Computed values

At the r2SCAN level, ScZrN in P3m1 shows a shear modulus of 46.9 GPa, a Young's modulus of 125 GPa, a Poisson ratio of 0.33, a density of 5.12 g/cm³, a hydrostatic bulk modulus of 122 GPa and a universal anisotropy index of 8.9.

At the r2SCAN level, BiMg2O4 in Fd-3m shows a shear modulus of 43.9 GPa, a Young's modulus of 119 GPa, a Poisson ratio of 0.35, a density of 6.19 g/cm³, a hydrostatic bulk modulus of 134 GPa and a universal anisotropy index of 0.63.

At the r2SCAN level, TaNb14Al in P4/mmm shows a shear modulus of 35.7 GPa, a Young's modulus of 100 GPa, a Poisson ratio of 0.40, a density of 8.73 g/cm³, a hydrostatic bulk modulus of 172 GPa and a universal anisotropy index of 0.73.

According to r2SCAN, ScNbGe in P4/nmm has a shear modulus of 43.9 GPa, a Young's modulus of 117 GPa, a Poisson ratio of 0.34, a density of 6.13 g/cm³, a hydrostatic bulk modulus of 120 GPa and a universal anisotropy index of 11.

According to r2SCAN+U, Ca6Co3ScO12 in C2 has a shear modulus of 77.7 GPa, a Young's modulus of 197 GPa, a Poisson ratio of 0.27, a density of 4.35 g/cm³, a hydrostatic bulk modulus of 142 GPa and a universal anisotropy index of 0.31.

At the r2SCAN+rVV10 level, Rb4H2S in I41/amd shows a shear modulus of 8.3 GPa, a Young's modulus of 21.1 GPa, a Poisson ratio of 0.27, a density of 2.79 g/cm³, a hydrostatic bulk modulus of 15.2 GPa and a universal anisotropy index of 1.0.

At the r2SCAN level, Mg2Pt3Au3 in Pmmm shows a shear modulus of 63.4 GPa, a Young's modulus of 169 GPa, a Poisson ratio of 0.33, a density of 15.8 g/cm³, a hydrostatic bulk modulus of 166 GPa and a universal anisotropy index of 0.53.

At the r2SCAN+rVV10 level, Ti3TaTe8 in R-3m shows a shear modulus of 17.6 GPa, a Young's modulus of 44.3 GPa, a Poisson ratio of 0.26, a density of 6.62 g/cm³, a hydrostatic bulk modulus of 28.4 GPa and a universal anisotropy index of 2.6.

According to r2SCAN, DyMoB4 in Pbam has a shear modulus of 202 GPa, a Young's modulus of 466 GPa, a Poisson ratio of 0.15, a density of 7.92 g/cm³, a hydrostatic bulk modulus of 224 GPa and a universal anisotropy index of 0.05.

According to r2SCAN, VW5Cr4 in P4/mmm has a shear modulus of 131 GPa, a Young's modulus of 341 GPa, a Poisson ratio of 0.31, a density of 14.2 g/cm³, a hydrostatic bulk modulus of 292 GPa and a universal anisotropy index of 0.20.

According to r2SCAN, Sc5Ir4Pd in P4/mmm has a shear modulus of 73.2 GPa, a Young's modulus of 191 GPa, a Poisson ratio of 0.30, a density of 10.8 g/cm³, a hydrostatic bulk modulus of 163 GPa and a universal anisotropy index of 0.15.

At the r2SCAN level, MgIrAl5 in P4/mmm shows a shear modulus of 42.2 GPa, a Young's modulus of 111 GPa, a Poisson ratio of 0.32, a density of 4.92 g/cm³, a hydrostatic bulk modulus of 99.9 GPa and a universal anisotropy index of 2.3.

At the r2SCAN level, La2Pd6Ga in R-3m shows a shear modulus of 35.2 GPa, a Young's modulus of 96.1 GPa, a Poisson ratio of 0.36, a density of 9.53 g/cm³, a hydrostatic bulk modulus of 117 GPa and a universal anisotropy index of 0.24.

Experiment gives Ga (Cmce) a shear modulus of 37.4 GPa, a Young's modulus of 92.6 GPa (pseudotetragonal, 273 K), a Poisson's ratio of 0.22 (elastic moduli against pressure), a density of 5.907 g/cm³ (orthorhombic, A11) and a bulk modulus of 56.9 GPa (α). At the r2SCAN level, elemental gallium-I shows a shear modulus of 41.9 GPa, a Young's modulus of 103 GPa, a Poisson ratio of 0.23, a density of 6.03 g/cm³, a hydrostatic bulk modulus of 63.7 GPa and a universal anisotropy index of 0.30.

At the r2SCAN level, Zr2Mn3Fe in Ama2 shows a shear modulus of 67.0 GPa, a Young's modulus of 159 GPa, a Poisson ratio of 0.19, a density of 6.96 g/cm³, a hydrostatic bulk modulus of 85.2 GPa and a universal anisotropy index of 0.06.

At the r2SCAN level, La2Ir4InSn3 in P-4m2 shows a shear modulus of 30.0 GPa, a Young's modulus of 83.7 GPa, a Poisson ratio of 0.40, a density of 11.5 g/cm³, a hydrostatic bulk modulus of 134 GPa and a universal anisotropy index of 0.15.